Mg$_2$Sn$_4$S$_5$Se [Pmm2, orthorhombic] was studied in r²SCAN+SOC, where its E$_{form}$ equals -0.76 eV atom⁻¹. Ba$_3$Y$_4$O$_9$ [R$\bar{3}$, rhombohedral] was studied in PBEsol, where its lowest optical-branch frequency at the BZ center (negative for an imaginary mode) equals -144.2 cm^-1, its mean clamped-ion dielectric constant equals 4.293, its directionally averaged long-wavelength refractive index equals 2.072 and its n$_e$ − n$_o$ equals 0.035. Within r²SCAN+rVV10, CaSnPb3S5 [Imm2] (remark: doubtful: the cell and its end members may not have kept one structure) is found to have a ΔE$_{mix}$ vs. Immm CaPb$_4$S$_5$ and Immm CaSn$_4$S$_5$ of 4.164 meV per atom. Within PBEsol+DMFT, CoNiCu [P3m1, trigonal] is found to have a largest persistent d-electron local moment in the paramagnet of 0.985 μB, a max. instantaneous d moment of 1.655 μB and a mass enhancement factor of 2.449. CsLi$_2$BiBr$_6$ [R$\bar{3}$, rhombohedral] (+1% isotropic strain within the (10$\bar{1}$0) plane) was studied in r²SCAN+D4 (remark: without LO-TO splitting), where its highest phonon wavenumber at q = 0 (without LO–TO splitting) equals 249 cm^-1. Within HSE06, MgPb$_3$Se$_3$Te [R3m, rhombohedral] is found to have a lowest optical-branch frequency at the BZ center (negative for an imaginary mode) of 34.68 cm^-1. Within MACE-MPA-0 (machine-learned potential), MnAl [Pm$\bar{3}$m, cubic] (+1.6% isotropic strain within the (110) plane) is found to have a mean atomic volume of 13.4 A^3/atom. Within PBEsol, Zn$_6$S$_3$Se$_2$Te [P31m, trigonal] is found to have an elastic Debye temperature θ$_D$ of 291.7 K. SnBi$_4$S$_7$ [P$\bar{3}$m1, trigonal] was studied in HISS+SOC, where its computed band gap E$_g$ equals 0.59 eV. Mg2ZnSTe2 [Imm2] was studied in PBEsol, where its elastic Debye temperature θ$_D$ equals 216.0 K. Hf$_2$PdAu [Fm$\bar{3}$m, cubic] was studied in PET-OMat-S (machine-learned potential), where its Voigt–Reuss–Hill shear modulus equals 18.89 GPa, its Hill-averaged Young's modulus equals 54.34 GPa, its elastic stiffness c11 equals 156.2 GPa, its elastic stiffness c12 equals 141.4 GPa, its elastic stiffness c44 equals 34.66 GPa and its ν$_{VRH}$ equals 0.438. Within PBEsol, W3NbSi2C6 [P3m1] is found to have an E$_{form}$ of 0.32 eV atom⁻¹. TiAu$_5$ [Cmmm, orthorhombic] was studied in HSE06, where its net spin moment equals 0.19 Bohr magnetons per atom. Within LDA, NbWS$_3$Te [P3m1, trigonal] is found to have a mean atomic volume of 19.2 A^3/atom. epsilon-Ag3Sn [Pmmn] (+2% biaxial strain in the (001) plane) was studied in MACE-MPA-0 (machine-learned potential), where its lowest optical-branch frequency at the BZ center (negative for an imaginary mode) equals 45.82 cm^-1. Sr$_6$As$_3$ICl$_2$ [C2/m, monoclinic] was studied in MACE-MPA-0 (machine-learned potential), where its bulk modulus B$_0$ equals 29 GPa. Within SOGGA, Ta$_2$AgAl [I4/mmm, tetragonal] is found to have an E$_{form}$ of 0.01 eV atom⁻¹. Within r2SCAN, ordered CdS$_{0.6}$Te$_{0.4}$ [I$\bar{4}$m2, tetragonal] (ε = -2.25% along [001], all other strain components zero) is found to have a computed band gap E$_g$ of 1.03 eV. Experimentally, CdS0.6Te0.4 (alloy) has an optical gap of 1.54 eV (film, direct allowed transition, Tauc plot). scheelite-type ScVO4 [I41/a] (-0.75% biaxial strain in the (001) plane) was studied in PET-OMat-S (machine-learned potential), where its mean atomic volume equals 10.8 A^3/atom. Experiment gives unstrained ScVO4 (I41/amd) a volume of 11.72 Å³/atom (diffraction). Within MGGAC, Ag$_3$AsSe$_4$ [P$\bar{4}$3m, cubic] (remark: doubtful) is found to have a density of states within about 0.2 eV of the Fermi energy of 0.292 states/eV per atom. Sc$_2$RhZn [Fm$\bar{3}$m, cubic] was studied in PBEsol (remark: without LO-TO splitting), where its highest phonon wavenumber at q = 0 (without LO–TO splitting) equals 247 cm^-1. SnSbO$_2$I [I4mm, tetragonal] was studied in PBEsol, where its computed band gap E$_g$ equals 1.07 eV. Within r2SCAN, Ca$_2$Ag$_3$La [P4/mmm, tetragonal] (with the lattice vectors of Ca$_2$Mg$_3$La) is found to have a mean nearest-neighbor separation of 3.420 Å and an average distance from the Ag site to its first coordination shell of 3.621 Å. Within WC, Si$_3$GeSn$_2$ [P3m1, trigonal] is found to have a mean atomic volume of 25.0 A^3/atom. Within PBEsol, CaMnCr4Se8 [F-43m] is found to have a largest local magnetic moment (spin contribution) of 4.200 μB and a harmonic average of the effective mass of holes over crystal directions of 2.078 mₑ. CaCdSn$_3$O$_8$ [Cm, monoclinic] was studied in LDA (remark: doubtful), where its harmonic average of the effective mass of holes over crystal directions equals 3.927 mₑ. Within r²SCAN+D3(BJ), 1T-TaSe$_2$ [P$\bar{3}$m1, trigonal] (remark: without LO-TO splitting) is found to have a highest phonon wavenumber at q = 0 (without LO–TO splitting) of 269 cm^-1. rock-salt CaSe [Fm$\bar{3}$m, cubic] (ε = +1.5% along [111], all other strain components zero) was studied in LDA, where its strain energy equals 1.577 meV per atom and its tension-positive uniaxial stress equals 1.421 GPa. Within r2SCAN, TaNiSi [F$\bar{4}$3m, cubic] (remark: doubtful: two programs disagree under PBEsol) is found to have an electron-phonon resistivity at 300 K of 72.2 μΩ cm. Within r²SCAN+rVV10, Co$_3$Ge$_2$ [R$\bar{3}$m, rhombohedral] is found to have a net spin moment of 0.56 Bohr magnetons per atom. InAsO4 [Cmmm] was studied in LDA, where its highest Γ-point phonon frequency of the simulation cell equals 772.7 cm^-1. Within PET-OMat-S (machine-learned potential), NiCuGa$_2$ [I$\bar{4}$m2, tetragonal] is found to have a bulk modulus B$_0$ of 122 GPa.